At the DFT (PBEsol) level, Mg2Zn3O5 in Cm (+2.4% biaxial strain in the (001) plane) shows an electron effective mass m* of 0.23 m₀.
According to SevenNet-l3i5 (machine-learned potential), ScSbTe₃ in #71 has a lowest zone-center optical phonon frequency (negative if imaginary) of -55.36 cm^-1.
At the DFT (r2SCAN) level, cubic Rb₃Bi (+1.5% strain applied along the [111] axis) shows an average volume per atom of 46.1 A^3/atom.
According to revTPSS, galena (lead sulfide) in #225 (remark: without LO-TO splitting) has a highest-frequency Γ mode without LO–TO splitting of 77 cm^-1. Experiment gives it a highest zone-centre phonon of 65.04 cm⁻¹ (300 K, zone-centre TO phonon).
At the DFT (r2SCAN) level, a 2D sheet of SbInSeTe₂ (remark: doubtful: it includes the strain energy of another functional's geometry) shows an E_f of -0.31 eV per atom.
According to DFT (PBEsol), RuCo₂NiSi₈ in #123 (pressure: 6 GPa) has an average volume per atom of 12.8 A^3/atom.
According to PBE+U, Cs2RbFeO3 in P213 has a largest local spin magnetic moment μ_spin of 4.080 μ_B.
At the DFT (PBE) level, CdZnSnO4 in Pmma shows an electron effective mass m* of 0.15 m₀.
At the PET-OMat-S (machine-learned potential) level, GaAlNP in #25 shows an E_f of -0.51 eV per atom.
According to PBE+U, NaLi2Mn6O12 in P-3 has an a-axis lattice constant of 9.186 Å and a unit cell dimension c of 2.901 Å.
At the DFT (PBEsol) level, ordered CuIn₀.₅Al₀.₅O₂ in #12 (+0.5% strain applied along the [100] axis) (remark: doubtful) shows an orientationally averaged effective hole mass (harmonic average) of 2.975 m₀ and a uniaxial tensile stress (negative in compression) of 1.456 GPa.
At the DFT (PBEsol) level, MgCoGeO₄ in #74 (remark: without LO-TO splitting) shows a highest-frequency Γ mode without LO–TO splitting of 664 cm^-1.